Ag vacancy in AgZn2AlSe4 in I-42m (in the growth that favours it most) was studied in r2SCAN with HSE06 band edges (remark: further charges may be stable), where its formation energy ΔE_f with the Fermi level at the center of the bandgap equals 0.11 eV.
Within r2SCAN+U, cubic BaFeO₃ is found to have a magnetic moment per atom of 0.80 μ_B/atom. Measurements on it find a saturation moment per atom of 0.7 μB (cubic perovskite, powder, in a saturating field, magnetisation).
The point defect Cr_Sc in ScAlO₃ perovskite was studied in r2SCAN with HSE06 band edges, where its no-phonon line energy for hole trapping by the defect in charge state -1 equals 4.30 eV, its E_rel (h⁺ capture at q = -1) equals 1.28 eV, its average vibrational quantum for hole capture by a center of charge -1 equals 61 meV, its lower bound on the Huang–Rhys factor S for hole capture in charge state -1 equals 21.1, its classical nonradiative hole-trapping barrier (defect charge -1 before capture) equals 1.77 eV and its luminescence band maximum for radiative capture of a hole by the defect with charge -1 equals 3.02 eV.
Sr vacancy in Sr3TeS2 in Immm (site 4i at 0 0 0.32) was studied in r2SCAN+rVV10 with HSE06 band edges (remark: further charges may be stable), where its no-phonon line energy for electron trapping by the defect in charge state -1 equals 1.72 eV, its relaxation energy E_rel (electron capture, initial charge -1) equals 0.59 eV, its mean energy of the phonons coupled to electron capture by a center of charge -1 equals 17 meV, its lower limit of the Huang-Rhys parameter for electron capture at q = -1 equals 34.8, its classical CC-diagram barrier to nonradiative electron trapping by a defect of charge -1 equals 0.54 eV and its emission maximum assuming radiative electron capture by a center of charge -1 equals 1.13 eV.
The (101̄0) surface plane of Na₁₄Mn₂O₉ in P3̄, trigonal (top layer Na₂MnO₂, then NaO, from the bulk band edges) was studied in HSE06, where its valence band maximum below the vacuum level equals 3.35 eV.
The point defect Pr_Cd in CdInSbTe in R3m, rhombohedral (at the allowed chemical potentials that minimize its formation energy) was studied in r2SCAN+rVV10 with HSE06 band edges, where its formation energy ΔE_f with the Fermi level at the center of the bandgap equals 1.50 eV.
Within r2SCAN with HSE06 band edges, Zr on Lu's site in Lu3ScO6 in R-3 is found to have a (+/0) donor level above the valence band of 5.02 eV, a (+/0) donor level below the conduction band of 0.93 eV, a (−/2−) double acceptor level above the valence band of 5.85 eV and a (−/2−) double acceptor level below the conduction band of 0.10 eV.
The point defect Sr_Ag in wurtz-stannite AgCd₂GaS₄ (at the allowed chemical potentials that minimize its formation energy) was studied in r2SCAN with HSE06 band edges (remark: further charges may be stable), where its defect formation energy of the +1 charge state for E_F at the valence band edge equals -0.20 eV and its defect formation energy of the 0 charge state for E_F at the valence band edge equals 1.99 eV.
Within r2SCAN+rVV10, the (001) surface plane of fibrous red phosphorus (P) (top layer P, then 3 P, from the bulk band edges) is found to have a conduction band minimum below the vacuum level of 3.95 eV.
The (001) surface of TiFePt2 in I4/mmm (ending in half a plane of Pt over TiFe) was studied in r2SCAN, where its mean of the two principal surface stresses (tension positive) equals 1.7 N/m.
Within r2SCAN, a dilute Mo impurity in Zr₅SiSb₃ in P6₃/mcm, hexagonal (remark: it replaces Si) is found to have an enthalpy of solution at saturation of 0.96 eV and a volume difference relative to the pure host of 5.0 Å³ per solute atom.
Within r2SCAN with HSE06 band edges, the point defect Mg_Na in Na₂Sb₄O₇ in C2/c, monoclinic is found to have a (+/0) donor level above the valence band of 2.86 eV and a (+/0) donor level below the conduction band of 1.18 eV.